| Crystal | Symmetry | Case | measured | Theory | Remark | Result |
|---|---|---|---|---|---|---|
| ordered In₀.₅Ga₀.₅As₀.₅P₀.₅ | No. 26 | - | - | GGA-PBE | - | mean interatomic distance between arsenic and its 4 nearest neighbouring atoms 2.585 angstrom |
| MoW3Se8 | - | sheet | - | PET-MAD-S 1.6+D3(BJ) (machine-learned potential) | doubtful: the cell and its end members may not have kept one structure | E_mix (reference: MoSe₂ and WSe₂ sheets of the same type) 0.723 meV atom⁻¹ |
| Al₃Zr | No. 12 | Ga_Al (site 3 of 3), sublattice concentration 1/24 | - | GGA-PBEsol | - | electronic density of states near the Fermi level (within about 0.4 eV) 0.259 states/eV per atom |
| hexagonal La₂O₃(0001) slab | No. 164 | film 6.0 angstroms in thickness | La2O3 (P-3m1): electron affinity = 1.9 eV | GGA-PBE | - | conduction band minimum below the vacuum level 1.66 eV |
| Hf₂Si₈TiW | No. 21 | - | - | GGA-PBE | - | electronic density of states near the Fermi level (within about 0.4 eV) 0.305 states/eV per atom |
| ordered InP₀.₅Sb₀.₅ | No. 156 | neutral Sb_In (next to 3 P and 1 Sb), vs. pure elements, 36 atoms/cell | - | PET-OMAD-S (machine-learned potential) | - | energy of formation 1.28 eV |
| Ag₂NiSn | No. 129 | - | - | LDA (VWN) | - | electronic density of states near the Fermi level (within about 0.2 eV) 0.418 states/eV per atom |
| rhombohedral GeSe | No. 160 | sheet, 2-layer | GeSe (Pnma): band gap = 1.26 eV (nanostructure, 4 layers, diffuse reflectance) | LDA (VWN) | - | computed bandgap 0.89 eV |
| ordered Sn₀.₅Ge₀.₅Se₂ | No. 12 | - | - | PBE+D3(BJ) | - | average volume per atom 23.8 Å³/atom |
| CNTi₃W(010) slab | No. 44 | film 8.6 angstroms in thickness | - | GGA-PBE | - | surface energy σ 1.99 J/m^2 |
| ordered NbS₀.₅Se₁.₅ | No. 156 | - | - | optB88-vdW | doubtful | electronic density of states near the Fermi level (within about 0.4 eV) 0.714 states/eV per atom |
| SnSi4C5 | R3m | neutral C vacancy (site 4 of 5), 40-atom cell, from the pure elements | - | MACE-MPA-0 (machine-learned potential) | - | energy of formation -0.50 eV |
| MoNbW | No. 42 | - | - | GGA-PBE | - | unit cell dimension a 3.206 angstrom; cell length b 4.555 angstrom; length of lattice vector c 13.61 angstrom; mass per unit volume 12.45 g cm⁻³; average nearest-neighbor distance 2.740 angstrom; separation of the closest pair of atoms 2.718 angstrom |
| TaW(010) slab | No. 35 | film 9.2 angstroms in thickness | - | LDA | doubtful: it includes the strain energy of another functional's geometry | surface energy σ 3.33 J/m^2 |
| Ge₃SiSn₂ | No. 156 | - | - | GGA-PBE | - | unit cell dimension a 4.250 angstrom; length of lattice vector c 10.43 angstrom |
| BaSrTi2O6 | P4mm | neutral Li interstitial, 30-atom cell, from the pure elements | - | GGA-PBE | - | energy of formation 0.85 eV |